First-principles data

rev-vdW-DF2 gives PdAu in R-3m, #166 ([1-100] axis strained uniaxially by -1.2%) a mean Fermi speed of 5.008 10⁵ m/s, a strain energy of 0.737 meV atom⁻¹ and a σ (uniaxial, tension positive) of -1.369 GPa.
r2SCAN predicts that an isolated sheet of Al₂SeS has a theoretical band gap of 2.3 eV.
RPBE gives AuZr₂ in I4/mmm, #139 a theoretical band gap of 0.0 eV.
PET-MAD-S 1.6 (machine-learned potential) predicts that Zn₃STe₂ in I4/mmm, #139 has a volume of 22 Å³/atom.
rev-vdW-DF2 gives Sn2SeCTe5 in P3m1 (at 2 GPa) a volume of 27 Å³/atom.
As measured, unstrained EuTiO3 (Pm-3m) has a volume of 11.91 Å³/atom (diffraction). PBEsol gives EuTiO₃ in Pm-3m, #221 ((110) biaxial strain, ε = -1.2%) a volume of 11 Å³/atom.
revPBE gives Nowotny–Juza LiCdP an orientationally averaged effective hole mass (harmonic average) of 0.149 m₀.
SevenNet-l3i5 (machine-learned potential) gives ErNbO4 in I-4m2 a lowest zone-center optical phonon frequency (negative if imaginary) of -152.3 1/cm.
When CoPd (phase not stated) is measured, the ordered moment is 2 μB (for Co, neutron diffraction). PBE gives CoPd in P-6m2, #187 a mean density of states in a window of roughly ±0.2 eV centred on E_F of 1.050 states/eV per atom, a mean Fermi speed of 3.256 10⁵ m/s, a spin polarisation of the electronic states near the Fermi level of -74.68 % and a maximum local spin moment of 1.919 μB.
BLYP predicts that W₄VN₅ in I4/m, #87 (at p = 3 GPa) (remark: doubtful) has a mean density of states in a window of roughly ±0.2 eV centred on E_F of 0.525 states/eV per atom and a maximum local spin moment of 1.851 μB.
PBE+D3(BJ) gives MgZnO₂ in Pmn2₁, #31 ([010] axis strained uniaxially by +1%) a volume of 13 Å³/atom.
WC gives Y₃TlZnP₄ in P-43m, #215 ((001) biaxial strain, ε = +0.8%) a theoretical minimum direct energy gap of 1.679 eV.
PBE predicts that FeCo₆Ni₅ in P3m1, #156 has a volume of 11 Å³/atom.
r2SCAN gives In₂YAlN₄ in I-4, #82 an average electron effective mass of 0.27 m₀.
r2SCAN gives Cd₄FeGaO₇ in P6₃/mmc, #194 a theoretical E_g sampled on the k-grid (possibly larger than the full-zone gap, set to 0 when less than 0.1 eV) of 0.49 eV.
MACE-MPA-0 (machine-learned potential) predicts that In3B2P2As3 in R3m has a volume of 22 Å³/atom.
PBE gives PbSrZr₂O₆ in Amm2, #38 (remark: doubtful) an average electron effective mass of 0.92 m₀.
PBEsol predicts that zinc-blende ZnTe (biaxially strained by +1.6% in the (001) plane, cell otherwise fixed) has a ⟨d_NN⟩ of 2.656 Å, a min. Zn–1NN distance of 2.656 Å and a d_max from Zn to its first coordination shell of 2.656 Å.
As measured, SnTe (Fm-3m) has a volume of 31.45 Å³/atom (diffraction). PBE predicts that cubic SnTe has a volume of 33 Å³/atom.
PBE predicts that BiAlPAs in Pmm2, #25 has a formation enthalpy of 0.0 eV/atom.
r2SCAN gives KScHf₂O₆ in Amm2, #38 (at p = 10 GPa) a cell parameter a of 8.027 Å, a unit-cell edge length b of 5.564 Å, a cell parameter along the c axis of 5.756 Å, a density ρ of 6.937 g/cc, a ⟨d_NN⟩ of 2.063 Å and a mean bond length between the Hf site and its 6 nearest neighbours of 2.029 Å.
r2SCAN+D3(BJ) predicts that W₂SSe₂Te in P3m1, #156 (5% unlike-species pairs, P3m1 ordering) has a formation enthalpy of -0.5 eV/atom.
PBE predicts that Sn₃GeO₈ in Pmmm, #47 has an orientationally averaged effective hole mass (harmonic average) of 1.610 m₀.
HSE06@PBE gives an isolated sheet of PbPSe₃ a theoretical minimum direct energy gap of 2.442 eV.
MACE-MPA-0 (machine-learned potential) predicts that W₅GeSi₉ in Fmm2, #42 ((001) biaxial strain, ε = -3%) has a volume of 13 Å³/atom.
In the lab, unstrained AlP (zinc blende, F-43m) shows a band gap of 2.43 eV (298 K). PBE0 gives zinc-blende AlP in F-43m (+2.25% shear strain between [110] and [001]) a theoretical band gap of 2.8 eV.
PBEsol predicts that YCd₃ in Fm-3m, #225 (at p = 1 GPa) (remark: without LO-TO splitting) has a highest-frequency Γ mode without LO–TO splitting of 166 1/cm.
PBE+U predicts that Sr₃Eu₂Rh₁₄B₁₀ in Fmmm, #69 has a maximum local spin moment of 6.710 μB.
GFN1-xTB (tight binding) gives In2GaN3 in Pm a volume of 16 Å³/atom.
As measured, NaAgO (I-4m2) has a volume of 17.37 Å³/atom (diffraction). PBEsol predicts that NaAgO in F-43m, #216 has a volume of 15 Å³/atom.
PBEsol gives kieserite-type H₂FeSO₅ ([100]–[010] shear strain: +1.5%) (remark: not the ground state) a maximum local spin moment of 3.506 μB, a strain energy of 0.177 meV atom⁻¹ and a shear stress of 0.368 GPa.
SCAN gives SnGeSi₂O₈ in Pmmm, #47 an average electron effective mass of 0.31 m₀.